| Compound | Space group | Case | Functional | Remark | Atomic volume [A^3/atom] | experiment |
|---|---|---|---|---|---|---|
| orthorhombic In₂VPO₈ | Amm2 | +2.4% equibiaxial strain in (001) | PBEsol | - | 13.2 | - |
| trigonal In₅AlAs₆ | P3m1 | -2.25% equibiaxial strain in (0001) | LDA | - | 25.8 | - |
| BaCaNI | Pmm2 | - | PBE | - | 35.1 | - |
| LiFePO4 | Pnma | +1% uniaxial strain along [100] | PET-OMat-S (machine-learned potential) | not the ground state | 10.8 | unstrained LiFePO4 (Pnma): volume 10.41 Å³/atom (diffraction) |
| Au2ZnSiH8 | P3m1 | - | PBE+D3(BJ) | - | 13.4 | - |
| MgZr2O5 | Cmcm | - | MACE-MPA-0 (machine-learned potential) | - | 14.1 | - |
| trigonal Ag₂CuAl | P3m1 | ε_[112̄0] = -1.6%, uniaxial | PET-MAD-S 1.6 (machine-learned potential) | - | 15.3 | - |
| orthorhombic Sn₂CGe | Pmn2₁ | pressurized to 3 GPa | PBEsol | - | 20.6 | - |
| tetragonal TiWO₅ | I4mm | - | PET-OMat-S (machine-learned potential) | - | 18.0 | - |
| trigonal V₄CN₃ | P3m1 | pressurized to 3 GPa | PBE | - | 10.8 | - |
| cubic perovskite PbZrO₃ | - | - | PBE | - | 14.6 | PbZrO3 (Pbam): volume 14.25 Å³/atom (300 K, diffraction) |
| Pt | Fm-3m | - | GFN1-xTB (tight binding) | - | 17.3 | volume 15.09 Å³/atom (diffraction) |